Simulation summary

crystal	space group	system	method	remark	result	lab value
ullmannite-type PdSbS	-	Ge_{Sb} defect, 1 out of 8	DFT-r2SCAN	doubtful	DOS near EF (about ±0.4 eV) 0.384 states/eV per atom	-
PbGe7	P3m1	-	GFN1-xTB (tight binding)	-	DOS near EF (about ±0.4 eV) 0.116 states/eV per atom	-
SnGe	C2/m	at a (010) biaxial strain of +4.5%	DFT-PBEsol	-	DOS near EF (about ±0.4 eV) 0.463 states/eV per atom	-
BaTi2As2O	P4/mmm	-	DFT-PBEsol	-	DOS near EF (about ±0.4 eV) 0.594 states/eV per atom	-
Sn5Ge3Si2	Cm	Sb substituting for Sn (next to 4 Sn), 1 in 15	DFT-r2SCAN	doubtful	DOS near EF (about ±0.4 eV) 0.144 states/eV per atom	-
CoNi3Si4	Pm	neutral Si-on-Ni antisite (site 3 of 3), 32-atom cell	DFT-PBEsol	-	DOS near EF (about ±0.4 eV) 0.319 states/eV per atom	-
PtIrSi2	P21/m	neutral Ir_{i} defect, 32 atoms/cell	DFT-PBE	-	DOS near EF (about ±0.4 eV) 0.236 states/eV per atom	-
Si4Ge3C	P-43m	neutral C_{Ge} defect, 32 atoms/cell	SCAN	-	DOS near EF (about ±0.4 eV) 0.077 states/eV per atom	-
NiCoTiSi6	P3m1	neutral V_{Ti} defect, 36 atoms/cell	DFT (LDA)	-	DOS near EF (about ±0.4 eV) 0.312 states/eV per atom	-
NbMo3S8	P-6m2	neutral S vacancy (site 4 of 4), 36-atom cell	optB88-vdW	-	DOS near EF (about ±0.4 eV) 0.211 states/eV per atom	-
TaTiSi2	Immm	Hf_{Ti} defect, 1 out of 8	DFT-PBEsol	-	DOS near EF (about ±0.4 eV) 0.494 states/eV per atom	-
Si3CGe2	P3m1	neutral Ge vacancy (site 2 of 2), 24-atom cell	DFT-PBE	-	DOS near EF (about ±0.4 eV) 0.243 states/eV per atom	-
Si5C	I-4m2	-	vdW-DF-cx	-	DOS near EF (about ±0.4 eV) 0.088 states/eV per atom	-
NaAgSc2Te4	P4/mmm	-	DFT-r2SCAN	-	DOS near EF (about ±0.4 eV) 0.263 states/eV per atom	-
TiHf2C3	I4/mmm	B_{C} defect (next to 5 Hf and 1 Ti), 1 out of 15	r²SCAN+D3(BJ)	-	DOS near EF (about ±0.4 eV) 0.162 states/eV per atom	-
manganese bismuth (MnBi)	P63/mmc	-	DFT-PBE	-	DOS near EF (about ±0.4 eV) 0.530 states/eV per atom; near-EF spin polarization -6.98 %; maximum local spin moment 3.414 μB	ordered moment = 3.5 μB (single crystal, for Mn, 300 K, single-crystal neutron diffraction)
Al3S4	Fd-3m	neutral V_{Al} defect (4-fold site), 56 atoms/cell	DFT-PBEsol	-	DOS near EF (about ±0.4 eV) 0.158 states/eV per atom	-
Co2FeMnP2	Pmn21	-	DFT-PBEsol	-	DOS near EF (about ±0.4 eV) 0.632 states/eV per atom; near-EF spin polarization -38.52 %; maximum local spin moment 2.570 μB; E_mix (ref. MnCoP and FeCoP, both Pnma) 3.022 meV per atom	-
HfTi2Nb2C2N3	Imm2	-	DFT-r2SCAN	-	DOS near EF (about ±0.4 eV) 0.381 states/eV per atom; E_mix (ref. Ti3Nb2C2N3 and Hf3Nb2C2N3, both Imm2) 19.03 meV per atom	-
α-manganese arsenide	P63/mmc	-	DFT-r2SCAN	-	DOS near EF (about ±0.4 eV) 0.449 states/eV per atom; near-EF spin polarization 4.58 %; maximum local spin moment 3.510 μB	ordered moment = 3.4 μB (NiAs type, for Mn)
Ti2TaRu3	P4/mmm	neutral Ru-on-Ti antisite, 24-atom cell	DFT-PBE	-	DOS near EF (about ±0.4 eV) 0.670 states/eV per atom	-
AlGaAu	I-4m2	at a (001) biaxial strain of +4.5%	DFT-PBEsol	-	DOS near EF (about ±0.4 eV) 0.299 states/eV per atom	-
NbSi3C4	P3m1	-	rSCAN	-	DOS near EF (about ±0.4 eV) 0.234 states/eV per atom	-
Nb4FeSi	P4/mcc	-	DFT-PBE	-	DOS near EF (about ±0.4 eV) 1.043 states/eV per atom	-